First-principles data

With GGA-PBEsol, we obtain for trigonal InGa2AsSb2 (No. 156) (biaxially strained by -1.5% in the (10-10) plane) a frequency of the lowest Γ-point optical mode (negative values denote imaginary frequencies) of 31.07 cm⁻¹. With GGA-PBEsol, we obtain for monoclinic GaAl3P2Sb2 (No. 8) a ΔH_f of -0.28 eV/atom. Calculations on rhombohedral FeRh2In (No. 166) with PBEsol+DMFT (remark: not the ground state) yield a theoretical VBM–CBM gap of 0.00 eV. With HSE06 hybrid DFT, we obtain for Al5InSbAs5 (Cm) (remark: doubtful) an average electron effective mass of 0.21 m_e. Calculations on ZrSnSSe3 (P3m1) (at 0.5 GPa) with r2SCAN+D3(BJ) yield a frequency of the lowest Γ-point optical mode (negative values denote imaginary frequencies) of 25.26 cm⁻¹. Calculations on trigonal NaGaTe2 (No. 164) with PBEsol+D3(BJ)+SOC yield a DOS within ~0.2 eV of E_F of 0.259 states/eV per atom and a Fermi velocity averaged over the Fermi surface of 3.251 10⁵ m/s. Calculations on trigonal Al2NP (No. 156) with r2SCAN meta-GGA yield a ΔH_f of -0.84 eV/atom. Calculations on tetragonal Ta2V5 (No. 139) with r2SCAN+D3(BJ)-ATM yield an atomic volume of 14.6 Å^3/atom. Calculations on monoclinic Ag2Ga2GeO6 (No. 12) with MACE-MPA-0+D3(BJ) (machine-learned potential) yield a polycrystalline shear modulus in the Voigt-Reuss-Hill approximation of 37.44 GPa, a VRH Young's modulus of 101.0 GPa, a maximum zone-centre phonon frequency ω_max of the modelled cell of 630.8 cm⁻¹, a Voigt-Reuss-Hill Poisson ratio ν_VRH of 0.349, a polycrystalline P-wave velocity of 5.147 km s⁻¹ and a transverse sound velocity v_t of the polycrystalline aggregate of 2.482 km s⁻¹. With GGA-PBEsol, we obtain for cubic ZrNbAl4 (No. 216) a DOS within ~0.2 eV of E_F of 0.394 states/eV per atom, a polycrystalline shear modulus in the Voigt-Reuss-Hill approximation of 96.00 GPa, a VRH Young's modulus of 232.2 GPa, an elastic stiffness constant C11 of 269.7 GPa, an elastic stiffness constant C12 of 64.96 GPa and an elastic stiffness constant C44 of 91.95 GPa. Calculations on tetragonal SnCd4Se5 (No. 82) (biaxially strained by +3% in the (001) plane) with GGA-PBEsol yield an atomic volume of 30.1 Å^3/atom. With PBEsol on HSE06 bands + spin-orbit coupling, we obtain for tetragonal Li2MgCdAs2 (No. 115) an isotropic average of the electron mobility at T = 300 K of 852.6 cm2/V·s, a μ_e in the basal plane at 300 K of 926.7 cm2/V·s, a 300 K electron mobility along the crystallographic c-axis of 704.5 cm2/V·s, a direction-averaged hole drift mobility at 300 K of 111.8 cm2/V·s, a basal-plane hole mobility at 300 K of 121.6 cm2/V·s and a hole mobility along the c axis at 300 K of 92.19 cm2/V·s. Calculations on rhombohedral SrZnO2 (No. 166) (biaxially strained by -1% in the (10-10) plane) with r2SCAN+D4 yield a frequency of the lowest Γ-point optical mode (negative values denote imaginary frequencies) of 118.1 cm⁻¹, an average high-frequency dielectric constant of 3.209 and a static refractive index n(0) averaged over directions of 1.792. Calculations on trigonal SrNiTeO6 (No. 149) (biaxially strained by +1.2% in the (0001) plane) with GGA-PBEsol yield a theoretical VBM–CBM gap of 1.11 eV. With GGA-PBEsol, we obtain for hexagonal Sc3Pb (No. 194) a ΔH_f of -0.32 eV/atom. Calculations on orthorhombic Pb3GeO (No. 74) with r2SCAN meta-GGA (remark: doubtful) yield a DOS within ~0.2 eV of E_F of 0.214 states/eV per atom. With vdW-DF2, we obtain for cubic Nb6IrPt (No. 200) (remark: doubtful: it includes the strain energy of another functional's geometry) a ΔH_f of -0.32 eV/atom. Calculations on Sn5Ge2Si3 (Imm2) with HSE06 hybrid DFT yield an atomic volume of 27.6 Å^3/atom. Calculations on triclinic In2SnTe5 (No. 1) with DFT-LDA (remark: doubtful: the gap is so narrow that the bands may be inverted) yield a hole eff. mass (directional harmonic avg.) of 0.247 m_e. With GGA-PBEsol, we obtain for hexagonal ScZr3 (No. 187) (remark: without LO-TO splitting) a highest Γ-point phonon frequency of 182 cm⁻¹. Calculations on cubic Ba2CrSbO6 (No. 225) with HSE06 hybrid DFT yield a theoretical VBM–CBM gap of 2.72 eV. Calculations on trigonal Ba3SrTa2O9 (No. 164) (biaxially strained by +2.4% in the (10-10) plane) with PET-OMat-S (machine-learned potential) yield an atomic volume of 16.6 Å^3/atom. Experimentally, unstrained Ba3SrTa2O9 (P63/mmc) has a volume of 16.34 Å³/atom (diffraction). Calculations on orthorhombic Pd6In3Mg2Ga (No. 65) with SOGGA11 yield a ΔH_f of -0.60 eV/atom. With GGA-PBEsol, we obtain for monoclinic Al2Ge2O7 (No. 12) a theoretical direct band gap of 3.729 eV. With r2SCAN+D4, we obtain for orthorhombic Bi2SeO6 (No. 68) an atomic volume of 13.8 Å^3/atom. With CAM-B3LYP, we obtain for monoclinic InNbO4 (No. 13) (sheared by +4.5% between the [100] and [010] axes) a theoretical direct band gap of 8.248 eV, a ΔE vs. the undeformed cell of 4.534 meV atom⁻¹ and a τ_shear of 2.707 GPa. With HSE06 hybrid DFT, we obtain for tetragonal ordered Ba0.8Ca0.2Te (No. 139) (remark: without LO-TO splitting) a highest Γ-point phonon frequency of 165 cm⁻¹. Calculations on rhombohedral Sn2Si7C (No. 160) with GGA-PBEsol yield a bulk modulus of 86 GPa. With DFT-LDA, we obtain for Au3Rh (Pm-3m) (remark: doubtful) a DOS within ~0.2 eV of E_F of 0.946 states/eV per atom. Calculations on orthorhombic AlB2N3 (No. 44) ([010] axis strained uniaxially by -1%) with GGA-PBEsol yield a ΔE vs. the undeformed cell of 1.342 meV atom⁻¹ and a tension-positive uniaxial stress of -5.853 GPa. Calculations on SnSb2Te4 (R-3m) (-1.2% biaxial strain in the (0001) plane) with HSE06 hybrid DFT yield a theoretical VBM–CBM gap of 0.58 eV. With N12, we obtain for cubic NbO (No. 221) ([111] axis strained uniaxially by +1%) an atomic volume of 12.2 Å^3/atom. Experimentally, unstrained NbO (Pm-3m) has a volume of 12.44 Å³/atom (diffraction).